Calculated properties

Task: estimate the PET-OMAD-S (machine-learned potential) result for monoclinic CSi5 (C2/m).
Answer: average volume per atom 16.8 Å^3/atom

Task: estimate the PBE result for tetragonal LaNbO4 (I41/a).
Answer: average volume per atom 14.4 Å^3/atom
When LaNbO4 (C2/c) is measured, the volume is 13.85 Å³/atom (diffraction).

Task: estimate the rev-vdW-DF2 result for α-SnSe (Pnma).
Answer: average volume per atom 27.2 Å^3/atom
In experiments on SnSe (Fm-3m), the volume is 27.27 Å³/atom (diffraction).

Q: What does r2SCAN give for trigonal Sn5SiGe6 (P31m)?
A: The average volume per atom is 27.3 Å^3/atom.

Task: estimate the PBEsol result for orthorhombic ordered Cd0.75Zn0.25O (Pmmm).
Answer: average volume per atom 12.1 Å^3/atom

Task: estimate the PET-MAD-S 1.6 (machine-learned potential) result for cubic ordered Ta0.75Nb0.25C (Pm-3m).
Answer: average volume per atom 11.1 Å^3/atom

Q: What does Stillinger-Weber (force field) give for zinc blende ZnS?
A: The average volume per atom is 19.7 Å^3/atom.
In the lab, ZnS (F-43m) shows a volume of 20.51 Å³/atom (diffraction).

Q: What does SevenNet-l3i5 (machine-learned potential) give for CoNiSi4 (I41/amd)?
A: The average volume per atom is 13.0 Å^3/atom.